MVS gives strontium astatide (P-3m1) a direction-averaged hole mass m_h (harmonic mean) of 0.740 m_e.

optB88-vdW gives silver copper sulfide (AgCu3S2) (R-3m) a formation energy from the elements of -0.05 eV/atom.

mBEEF predicts that intermetallic MgAu2Ga (Fm-3m) has a volume per atom of 16.3 A^3/atom. In experiments on MgAu2Ga (P63/mmc), the volume is 17.91 Å³/atom (297 K, diffraction).

DFT (PBEsol) gives neptunium silicide (NpSi3) (P4/mmm) ((001) plane strained biaxially by +2.4%) a DOS near E_F (about ±0.4 eV) of 1.156 states/eV per atom, a max. atomic spin moment m_s of 2.561 μ_B, an E(ε) − E(0) of 14.92 meV per atom and an avg. in-plane stress (+ = tension) of 6.047 GPa.

DFT-LDA predicts that ordered Cd0.25Hg0.5Zn0.25Te (R3m) has a volume per atom of 32.6 A^3/atom.

MS-PBEl predicts that ordered Ga0.8Al0.2As0.6Sb0.4 (Imm2) has an electron band mass of 0.03 m_e.

r2SCAN meta-GGA gives lead ferrotantalate (Pmm2) (remark: not the ground state; doubtful: the gap is so narrow that the bands may be crossed or inverted) a theoretical band-gap energy of 0.14 eV.

r2SCAN meta-GGA gives MnSb4Se7 (C2/m) (spins parallel) a volume per atom of 27.6 A^3/atom.